Computed values

tetragonal Mn3IrN (P-4m2) (uniaxially strained by -0.8% along [100]) was studied in DFT-PBE, where its N(E) within ~0.4 eV of E_F equals 0.642 states/eV per atom, its largest on-site spin moment equals 2.721 Bohr magnetons, its strain energy equals 0.790 meV atom⁻¹ and its uniaxial stress σ (positive in tension) equals -2.535 GPa.

Within DFT-PBE, Cu (Fm-3m) is found to have a cell volume per atom of 12.2 A^3/atom. In the lab, it shows a volume of 11.81 Å³/atom (diffraction).

orthorhombic TiGeSi (F222) (uniaxially strained by -1.5% along [001]) was studied in DFT-PBE, where its cell volume per atom equals 15.0 A^3/atom.

Within DFT-PBEsol, 2H-LiNbS2 (P6_3/mmc) (pressure: 8 GPa) is found to have a cell volume per atom of 14.3 A^3/atom. When LiNbS2 (P63/mmc) at ambient pressure is measured, the volume is 15.49 Å³/atom (diffraction).

Within r2SCAN+rVV10, VReSe4 (P-6m2) is found to have a N(E) within ~0.2 eV of E_F of 0.532 states/eV per atom, a near-E_F spin polarization of 5.10 % and a largest on-site spin moment of 0.842 Bohr magnetons.

Within r2SCAN+D3(BJ), hexagonal Ca6GaN5 (P6_3/mcm) (fixed Sr6GaN5 cell) is found to have a hole effective mass (harmonic mean over directions) of 2.811 m0, a G_H of 16.75 GPa, an E_VRH of 42.50 GPa, a c11 of 84.81 GPa and a c12 of 21.95 GPa.

cubic perovskite CaSnO3 was studied in DFT-PBE (remark: doubtful), where its hole effective mass (harmonic mean over directions) equals 1.043 m0.

Within PET-MAD-S 1.6+D3(BJ) (machine-learned potential), monoclinic NaHS (P2_1/m) (under +5.4% shear between [001] and [010]) (remark: without LO-TO splitting) is found to have a highest phonon wavenumber at q = 0 (without LO–TO splitting) of 2617 cm⁻¹.

trigonal VHfS2Se2 (P-3m1) was studied in revTPSS, where its magnetic moment per atom equals 0.19 Bohr magnetons per atom.

rhombohedral Y3AlO6 (R3) was studied in DFT-HSE06, where its theoretical band gap E_g equals 6.31 eV.

Within WC, IrNiSi (F-43m) is found to have a N(E) within ~0.2 eV of E_F of 0.866 states/eV per atom and a ⟨v_F⟩ of 3.489 10⁵ m/s.

rhombohedral RbGeI3 (R3m) (-1.5% (10-10) biaxial strain) was studied in vdW-DF-cx, where its cell volume per atom equals 40.3 A^3/atom. Experiment gives unstrained RbGeI3 (Pm-3m) a volume of 43.07 Å³/atom (diffraction).

Within rev-vdW-DF2, monoclinic PtMoS4 (P2/m) (pressure: 0.5 GPa) is found to have a longest center-to-vertex distance in the Mo coordination polyhedron of 2.433 Å and a volumetric strain of -1.225 %.

Within PBE+D3(BJ), BiTaSe4 (P-6m2) (+1.5% biaxial strain in the (0001) plane) is found to have an a-axis lattice constant of 3.609 Å, a c-axis lattice parameter of 13.04 Å, a density of 7.964 g/cc, a nearest-neighbor distance averaged over all atoms of 2.759 Å, a shortest Bi–neighbor distance in the first coordination shell of 2.877 Å and a longest center-to-vertex distance in the Bi coordination polyhedron of 2.877 Å.

Within rVV10, trigonal Ge2SbInSe5 (P3m1) is found to have a theoretical band gap E_g of 0.56 eV.

rhombohedral ordered Mg0.5Cd0.5Te (R3m) (+1.5% (0001) biaxial strain) was studied in DFT (LDA), where its effective mass of electrons equals 0.10 m0.

Within DFT-PBE, trigonal ordered Hf0.5Zr0.5N (P3m1) is found to have a N(E) within ~0.4 eV of E_F of 0.327 states/eV per atom.

Within DFT-PBE, orthorhombic SnHg2Se2Te (Immm) is found to have a cell volume per atom of 27.2 A^3/atom.

Within revPBE, tetragonal GeScInSe4 (I-4m2) (+2% (001) biaxial strain) is found to have a cell volume per atom of 27.0 A^3/atom.

Within DFT-r2SCAN, tetragonal SrCo2Ge2 (I4/mmm) is found to have a N(E) within ~0.2 eV of E_F of 0.364 states/eV per atom.

LaNbO4 (Pmn21) was studied in DFT-PBEsol, where its cell volume per atom equals 15.3 A^3/atom. Experimentally, LaNbO4 (C2/c) has a volume of 13.85 Å³/atom (diffraction).

monoclinic HfZr2NbO8 (Cm) was studied in DFT-r2SCAN, where its average Nb-site bond length (6 nearest neighbors) equals 2.051 Å.

Within SevenNet-0 (machine-learned potential), hexagonal CuHgS2 (P-6m2) (remark: doubtful: it includes the strain energy of another functional's geometry) is found to have a formation energy of 0.04 eV per atom.

hexagonal InAlS3 (P6_3/mmc) (uniaxially strained by +1% along [11-20]) was studied in DFT-PBEsol, where its minimum optical phonon frequency ω_min at the Γ point (imaginary modes negative) equals 10.58 cm⁻¹.

orthorhombic Ni4ZnO5 (Immm) (-1.5% (001) biaxial strain) was studied in PET-OMat-S (machine-learned potential), where its cell volume per atom equals 9.4 A^3/atom.

Ga3As2Sb (I-4m2) was studied in DFT-PBE, where its c44 equals 43.47 GPa, its Poisson's ratio (Hill) equals 0.234, its empirically predicted hardness H_V equals 5.288 GPa, its aggregate compressional wave velocity V_P equals 4.417 km/s, its v_t (polycrystal) equals 2.603 km/s and its Θ_D (elastic) equals 290.9 K.

rhombohedral Fe2PtNi2 (R-3m) was studied in DFT-PBEsol, where its density equals 11.74 g/cc, its nearest-neighbor distance averaged over all atoms equals 2.480 Å, its a-axis lattice constant equals 2.592 Å, its c-axis lattice parameter equals 30.93 Å and its average Pt-site bond length (12 nearest neighbors) equals 2.634 Å.

CsNiCl3-type CsCdBr3 (uniaxially strained by +2% along [11-20], zero transverse strain) was studied in PET-OMAD-S (machine-learned potential), where its strain energy equals 0.989 meV atom⁻¹ and its uniaxial stress σ (positive in tension) equals 0.449 GPa.

marcasite-type RuP2 (Pnnm) (+1% uniaxial strain along [100]) was studied in DFT-PBEsol, where its hole effective mass (harmonic mean over directions) equals 0.252 m0, its strain energy equals 1.348 meV atom⁻¹ and its uniaxial stress σ (positive in tension) equals 3.231 GPa.

Within DFT-PBE, orthorhombic WCo7 (Pmm2) (+0.5% (100) biaxial strain) is found to have an a-axis lattice constant of 2.571 Å, a lattice constant b of 4.082 Å, a c-axis lattice parameter of 8.750 Å, a density of 10.79 g/cc, a nearest-neighbor distance averaged over all atoms of 2.479 Å and a shortest Co–neighbor distance in the first coordination shell of 2.448 Å.

rhombohedral Ga3Sb2PAs4 (R3m) was studied in PBE+D3(BJ), where its N(E) within ~0.2 eV of E_F equals 0.282 states/eV per atom.

Within PBE+D3(BJ), monoclinic TiSSe (C2/m) is found to have a bulk elastic modulus of 43 GPa.